Calculated properties

Calculations on 4H-silicon carbide with GGA-PBEsol yield an atomic volume of 10.4 Å^3/atom. As measured, SiC (R3m) has a volume of 10.36 Å³/atom (diffraction).

Calculations on tetragonal Hf2TaC3 [I4/mmm] with GGA-PBEsol yield an a of 3.222 Å, a c-axis lattice parameter of 13.64 Å, a mass density of 13.46 g/cm^3, an average nearest-neighbor distance of 2.248 Å and a shortest interatomic distance of 2.227 Å.

With rev-vdW-DF2, we obtain for a sheet of InBr [Cmcm] (2 layers) a VBM depth below vacuum of 4.63 eV.

Calculations on a neutral F monovacancy (V_F) in trigonal Y2H6P3F3 [P321] (42 atoms per supercell) with r²SCAN yield a total spin moment ms of the cell of 1 μB and a maximum site-projected spin moment of 0.059 μB.

With GGA-PBE, we obtain for the (010) monoclinic HZO surface [P21/m] (thickness t = 3.6 Å) a theoretical band gap of 3.76 eV.

With GGA-PBE, we obtain for BaSrHf2O6 [I-42m] a theoretical smallest valence-to-conduction band gap at the same k-point of 3.971 eV.

Calculations on the (11-20) surface of Pb4CdSTe4 [R3m] (8.8 Å film) with r²SCAN yield an average nearest-neighbor distance of 2.896 Å, a slab thickness between the outermost nuclei of 7.620 Å and a shortest interatomic distance of 2.692 Å.

Calculations on monoclinic InScAl2O6 [P21/c] with GGA-PBE yield an a of 8.511 Å, a unit-cell edge length b of 5.137 Å, a c-axis lattice parameter of 5.158 Å, a mass density of 4.569 g/cm^3, an average nearest-neighbor distance of 1.851 Å and a ∠(a, c) of the conventional cell of 93.28 deg.

Calculations on the (110) L10 NiPt surface (thickness t = 11.5 Å) with GGA-PBE yield an electronic DOS in a window of about ±0.2 eV centered on the Fermi energy of 1.509 states/eV per atom, an electron spin polarization in an energy window around EF of -56.61 % and a maximum site-projected spin moment of 0.814 μB.

With GGA-PBEsol, we obtain for a Ni-on-Fe substitution (Ni_Fe) in rhombohedral La2FeAlO6 [R-3] (site fraction 1/4) an a of 5.388 Å, a c-axis lattice parameter of 13.02 Å, a doped-site bond distance d_avg, averaged over the 6 nearest neighbours of 2.001 Å and a relative change in volume per atom of 1.080 %.

Calculations on the (100) tetragonal In5As4Sb surface [I-4m2] (thickness t = 4.4 Å) with r²SCAN yield an electron affinity χ of 3.61 eV.

With SevenNet-0 (machine-learned potential), we obtain for the (111) silicon surface (H-capped slab of thickness 15.7 Å) a surface energy referenced to the bulk and molecular H2 of -0.037 J/m^2.